Computed values

Experimentally, BN (hexagonal (h-BN), P63/mmc) has a smallest direct gap of 6.45 eV (film, doped, 300 K, photocurrent excitation spectroscopy).
Task: estimate the HSE06@PBE result for the (11-20) surface of w-BN [P63mc] (8.9 Å film).
Answer: theoretical lowest direct bandgap 5.759 eV

Experiment gives bulk As2Se3 (phase not stated) a smallest direct gap of 2.2 eV (single crystal, optical absorption and photoconduction).
Task: estimate the PBE+D3 result for a sheet of As2Se3 [P21/c] (3 layers).
Answer: theoretical lowest direct bandgap 1.381 eV

Task: estimate the HSE03 result for InAl4P5 [R3m].
Answer: theoretical lowest direct bandgap 2.633 eV

In experiments on bulk CsI3 (Pnma), the band gap is 1.79 eV (single crystal).
Q: What does HSE06@PBE give for the (001) surface plane of orthorhombic CsI3 [Pnma, #62] (5.0 Å film)?
A: The theoretical lowest direct bandgap is 3.022 eV.

Task: estimate the PBE+D3 result for the (11-20) surface plane of trigonal AlGa2P3 [P3m1, #156] (3.9 Å film).
Answer: theoretical lowest direct bandgap 2.231 eV

Task: estimate the DFT-PBEsol result for the (11-20) surface plane of trigonal AlAsGaN [P3m1, #156] (7.0 Å film).
Answer: theoretical lowest direct bandgap 0.907 eV

In experiments on bulk Al2O3 (α, R-3c), the band gap is 8.8 eV (300 K).
Q: What does HSE06@PBE give for the (0001) surface of alpha-Al2O3 [R-3c] (6.6 Å film)?
A: The theoretical lowest direct bandgap is 6.587 eV.

Task: estimate the DFT (r2SCAN) result for the (110) surface of TlAs [F-43m] (13.5 Å film) (remark: doubtful: the gap is so narrow that the bands may be crossed or inverted).
Answer: theoretical lowest direct bandgap 0.082 eV

Measurements on Ag2O (Pn-3m) find a band gap of 1.2 eV (approximate value).
Q: What does HSEsol give for cuprite-type Ag2O?
A: The theoretical lowest direct bandgap is 1.195 eV.

Q: What does HSE03 give for a thin film exposing the (10-10) face of AlAs3GaIn (about 7 Å thick (on the ordered crystal's own axes))?
A: The theoretical lowest direct bandgap is 1.441 eV.

Q: What does hybrid DFT (HSE06) give for the (11-20) surface plane of hexagonal BiNa6Sb [P-6m2, #187] (10.7 Å film)?
A: The theoretical lowest direct bandgap is 0.752 eV.

Q: What does WC give for the (010) surface plane of monoclinic ordered Mg0.4Hg0.4Zn0.2Te [Cm, #8] (6.8 Å film)?
A: The theoretical lowest direct bandgap is 1.495 eV.

Task: estimate the DFT (r2SCAN) result for the (11-20) surface plane of rhombohedral ordered Sn0.5Ge0.5S0.5Se0.5 [R3m, #160] (8.0 Å film).
Answer: theoretical lowest direct bandgap 1.325 eV

Measurements on ClHfN (R-3m) find a smallest direct gap of 4.0 eV (powder, optical spectroscopy).
Task: estimate the HSE03 result for alpha-ClHfN.
Answer: theoretical lowest direct bandgap 3.031 eV

Experimentally, GeMgN2 (Pna21) has a band gap of 4.28 eV (film, optical transmittance).
Task: estimate the HSE06+D3(BJ) result for trigonal GeMgN2 [P3m1, #156].
Answer: theoretical lowest direct bandgap 1.364 eV

Task: estimate the DFT-PBEsol result for the (110) surface plane of zinc-blende Sn0.5Ge0.5 (8.6 Å film, hydrogen-capped).
Answer: theoretical lowest direct bandgap 0.794 eV